{"compound": "Cu2 O3 Sr1", "space_group": "Pmmn", "system": "-1.5% uniaxial strain along [001]", "method": "PBEsol+DMFT", "largest lasting magnetic moment of any d shell in the paramagnetic regime [μB]": 0.791, "largest instantaneous d-shell magnetic moment [μB]": 0.919}
{"compound": "ordered Al0.25In0.75P0.5As0.25Sb0.25", "space_group": "P1", "system": "-1% uniaxial strain along [010]", "method": "MACE-MPA-0+D3(BJ) (machine-learned potential)", "cell volume per atom [A^3/atom]": 26.7}
{"compound": "Ga5P2AsBi2", "space_group": "C2", "method": "DFT-PBEsol", "calculated electronic band gap [eV]": 0.00}
{"compound": "Au2 Ge1 S3", "space_group": "Cmc21", "method": "DFT-PBEsol", "cell volume per atom [A^3/atom]": 24.0}
{"compound": "Mg1 Sb2", "space_group": "I4122", "method": "DFT-PBEsol", "bulk elastic modulus [GPa]": 32}
{"compound": "Hf3FeRh2", "space_group": "P4/mmm", "method": "SevenNet-0 (machine-learned potential)", "remark": "doubtful: it relaxed to a cell whose proportions differ from the given one's by over 8%; without LO-TO splitting", "maximum zone-center phonon frequency (no LO-TO splitting) [1/cm]": 157}
{"compound": "delafossite AgAlO2", "space_group": "R-3m", "system": "-1.6% biaxial strain in the (0001) plane", "method": "OFR2", "cell volume per atom [A^3/atom]": 10.7, "lab value": "unstrained AgAlO2 (P63/mmc): volume = 11.09 Å³/atom (diffraction)"}
{"compound": "Pb2 Se2 Sn1 Te1", "space_group": "P3m1", "method": "DFT-PBEsol", "lowest optical phonon frequency at Γ (imaginary shown as negative) [1/cm]": 46.41}
{"compound": "MoVCu2Ge4", "space_group": "P4mm", "method": "DFT-PBEsol", "elastic stiffness constant C33 [GPa]": 210.5, "elastic stiffness constant C44 [GPa]": 86.38, "Poisson's ratio (Voigt–Reuss–Hill average)": 0.300, "longitudinal wave velocity of the polycrystalline aggregate [km/s]": 5.510, "speed of sound (shear waves, polycrystal) [km/s]": 2.942, "Debye temperature from elastic constants [K]": 406.2}
{"compound": "Pb7 Sn3", "space_group": "C2/m", "method": "DFT-PBEsol", "cell volume per atom [A^3/atom]": 29.0}
{"compound": "ordered Mg0.75Cd0.25Te0.5S0.5", "space_group": "Cmm2", "method": "DFT-r2SCAN", "conduction-band effective mass [mₑ]": 0.24}
{"compound": "In3GaSe2S2", "space_group": "R3m", "method": "rVV10", "remark": "doubtful: the gap is so narrow that the bands may be inverted", "reciprocal of the direction-averaged inverse hole effective mass [mₑ]": 0.187}